CuAu3Ga2Al2Te8 in P-4 by perturbation theory (r²SCAN) → clamped-ion permittivity ε_∞ used for AMSET transport calculations 12.2
Co3GeSi5 in P3m1 by r²SCAN → magnetization M 0.0 μB per atom
Pb2Ni3O8(2 0 1) surface in C2/m, No. 12, no spin by r²SCAN+U → surface energy γ 1.1 J m-2
Zr2BS in P63/mmc by GGA-PBEsol → shear modulus μ 108 GPa, Young's modulus of elasticity 262 GPa
CrTiSbO6 in P2/c by r²SCAN+U → magnetization M 0.0 μB per atom
CuBe in P213, No. 198 by r²SCAN → V/N 10 Å³/atom [experiment: CuBe (Pm-3m): volume 9.82 Å³/atom (diffraction)]
GeS in Cmcm, No. 63 by r²SCAN+D4 → calculated Kane energy at the minimum direct band gap 1.97 eV
CaCoRh2O5 in Cmcm, No. 63 by r²SCAN+U (remark: the magnetic order is undecided) → magnetization M 0.0 μB per atom